| Compound | Space group | System | Method | Remark | Result | lab value |
|---|---|---|---|---|---|---|
| orthorhombic La2NiSb (lanthanum nickel antimonide) | Amm2 | on the lattice of Sc2NiSb | HSE | - | lowest zone-center optical phonon frequency (negative if imaginary) 28.88 1/cm | - |
| Cu2IrGa | P4/mmm | - | HSE | - | E_form -0.26 eV per atom | - |
| LuSc3Zn2In2 | I4mm | - | r²SCAN | - | mass density 6.661 g/cm³; average nearest-neighbor distance ⟨dNN⟩ 2.943 Å; unit cell dimension a 4.877 Å; c-axis length 14.05 Å; average distance between Sc and its 13 nearest neighbours 3.153 Å; average distance between Lu and its 13 nearest neighbours 3.178 Å | - |
| monoclinic Cd4Br3Cl5 | Pm | - | PET-OMAD-S+D3(BJ) (machine-learned potential) | - | bulk modulus K 25 GPa | - |
| tetragonal La2BiO2 (lanthanum bismuth oxide) | I4/mmm | +3.38% shear strain between [001] and [100] | r²SCAN | without LO-TO splitting | top zone-centre optical mode 432 1/cm | - |
| tetragonal Cu2HgTiS4 (copper mercury titanium sulfide) | I-42m | - | AM05 | without LO-TO splitting | top zone-centre optical mode 412 1/cm | - |
| CuAlSnSe4 | I-4 | +2% biaxial strain in the (001) plane | DD-RSH-CAM | - | calculated bandgap energy 2.24 eV | unstrained CuAlSnSe4 (tetragonal): band gap = 1.9 eV |
| Sn2Bi2Te5 | Cm | - | r²SCAN | - | avg. NN distance at the Bi site (6 neighbors) 3.167 Å | - |
| tetragonal Co-Cu compound Co3Cu | I4/mmm | - | HSE | - | calculated bandgap energy 0.00 eV | - |
| Y4AsP2Se | P2/m | +0.75% biaxial strain in the (001) plane | PET-OMat-S (machine-learned potential) | - | E_strain 1.156 meV per atom; mean in-plane normal stress in the tension-positive convention 1.041 GPa | - |
| Au2Ag8InSb | C2/m | - | r²SCAN | doubtful | DOS within ~0.4 eV of EF 0.242 states/eV per atom | - |
| orthorhombic barium disulfide (BaS2) | Immm | - | LDA | - | mean atomic volume 28.3 Å^3/atom | BaS2 (C2/c): volume = 29.04 Å³/atom (diffraction) |
| rhombohedral Cd2Mg3S2Te3 | R3m | +2% biaxial strain in the (0001) plane, other dimensions held | GGA-PBEsol | without LO-TO splitting | top zone-centre optical mode 292 1/cm | - |
| tetragonal W-Pt-Ni compound WPt2Ni | P4/mmm | - | r²SCAN | - | magnetization M 0.46 μB/atom | - |
| tetragonal Ta-Ir-Rh-In compound TaIrRhIn | I-4m2 | on the lattice of ZrIrRhIn | rSCAN | - | calculated bandgap energy 0.00 eV | - |
| tetragonal Ag-Ir-Cu compound Ag4IrCu | I422 | on the lattice of Mg4IrCu | LAK | - | DOS within ~0.2 eV of EF 0.376 states/eV per atom | - |